PBE+D3 run on germanium nitride (Ge3N4) (space group I-43d), carbon dopant on a nitrogen site, on 1 of 16 sublattice sites (remark: doubtful: it includes the strain energy of another functional's geometry) finished: ΔE_sub = 2.2 eV
DFT (PBEsol) run on CdSiCTe (space group R3m), indium dopant on a cadmium site, on 1 of 7 sublattice sites finished: ΔE_sub = -0.7 eV
rSCAN run on Ta2N (space group P-31m), neutral Ta interstitial, 27-atom cell, N-rich (remark: doubtful: it includes the strain energy of another functional's geometry) finished: defect formation enthalpy ΔHf = 11.1 eV
r2SCAN meta-GGA run on ordered NiP0.5As0.5 (space group C2/m), (010) slab, t_film = 7.0 Å finished: electron work function = 4.9 eV
DFT (PBEsol) run on Ga2Al2SbAs3 (space group Fmm2) finished: conduction-band effective mass = 0.13 mₑ
DFT (PBE) run on Sc3Al2N5 (space group Immm) finished: hole eff. mass (directional harmonic avg.) = 0.414 mₑ
DFT (PBEsol) run on ordered In0.6Al0.4P0.6As0.4 (space group Cm), (010) slab, t_film = 6.1 Å finished: surface energy per unit area = 0.8 J/m2
DFT (PBE) run on TiRuO3 (space group R3c) finished: conduction-band effective mass = 1.35 mₑ
DFT (PBEsol) run on WSiC2 (space group P63mc), neutral silicon vacancy, 32 atoms per supercell finished: mean density of states in a window of roughly ±0.4 eV centred on EF = 0.348 states/eV per atom
HSEsol run on ordered PbZr0.5Ti0.5O3 (space group Imm2) finished: calculated largest spacing between adjacent energy levels near the Fermi level = 3.644 eV, calculated electronic gap between occupied and empty levels = 3.644 eV
DFT (PBE) run on ordered Ge0.625Si0.375 (space group P3m1) finished: calculated largest spacing between adjacent energy levels near the Fermi level = 0.220 eV, calculated electronic gap between occupied and empty levels = 0.220 eV
rSCAN run on ordered Ga0.4Al0.6As (space group R3m), (11-20) slab, t_film = 8.1 Å finished: conduction band minimum below the vacuum level = 4.1 eV
DFT (PBEsol) run on Na3Cl2Br (space group I4/mmm), (110) slab, t_film = 11.4 Å finished: conduction band minimum below the vacuum level = 1.9 eV
DFT (PBE) run on ordered Ge2Sn0.5Si0.5N4 (space group R3m) finished: hole eff. mass (directional harmonic avg.) = 0.726 mₑ
DFT (PBE) run on ordered SnGe0.5Si3.5C (space group Cm) finished: avg. distance from Ge to its 4 NNs = 2.413 Å, avg. distance from C to its 4 NNs = 2.102 Å
r2SCAN meta-GGA run on zirconium carbosulfide MAX phase (space group P63/mmc) finished: a-axis length = 3.427 Å, lattice parameter c = 12.21 Å [expt.: a = 3.411, c = 12.147 Å (211 MAX phase, hexagonal, ceramic, XRD Rietveld refinement)]